According to MACE-MPA-0 (machine-learned potential), BaZnOS in Cmcm has a volume of 20.2 Å³/atom. In the lab, BaZnOS (Cmcm) shows a volume of 19.47 Å³/atom (240 K, diffraction).
According to DFT (PBE), a (110) slab of TaCo2Ag in Fm-3m (t_film = 6.4 Å) has a surface energy of 1.98 J/m2.
According to PET-OMat-S (machine-learned potential), NbMoAl10 in R-3 has an elastic constant C44 of 98.42 GPa and a Poisson's ratio (Hill average) of 0.195.
According to r2SCAN meta-GGA, a neutral vacant N site (VN) in TiN in P63/mmc (nitrogen-rich, 48 atoms/cell) (remark: doubtful: it includes the strain energy of another functional's geometry) has a formation energy of 2.85 eV.
At the DFT (PBEsol) level, an In-on-Ga substitution (InGa) (site 3 of 5) in Ga5AlAs6 in P3m1 (on 1 of 15 sublattice sites) shows a calculated widest gap near the Fermi level of 0.484 eV and a calculated gap between filled and empty levels of 0.484 eV.
At the DFT (PBEsol) level, the (110) surface of B2 IrAl in Pm-3m (4.2 Å film) shows a work function of 5.09 eV.
At the Stillinger-Weber (force field) level, ordered CdS0.5Se0.5 in Pmn21 shows a volume of 26.2 Å³/atom.
According to DFT (PBEsol), TiNbRu2 in Fm-3m has a density of states within about 0.2 eV of the Fermi level of 1.015 states/eV per atom and a mean Fermi velocity of 3.124 10⁵ m/s.
At the DFT (PBEsol) level, a (11-20) slab of SiC2 in P-3m1 (t_film = 8.7 Å) shows a mean distance to the nearest neighbour of 1.606 Å, a distance between the film's outermost nuclei of 7.487 Å and a shortest distance between two atoms of 1.399 Å.
At the PET-MAD-S 1.6 (machine-learned potential) level, a (11-20) slab of TiNbC2 in R-3m (t_film = 4.6 Å) shows a surface energy of 3.85 J/m2.
According to r2SCAN+rVV10, InGaAl4N6 in Cm has a calculated widest gap near the Fermi level of 2.721 eV and a calculated gap between filled and empty levels of 2.721 eV.
According to r2SCAN+D3(BJ), a (11-20) slab of Sr2N in R-3m (t_film = 5.7 Å) has a density of states within about 0.2 eV of the Fermi level of 0.582 states/eV per atom.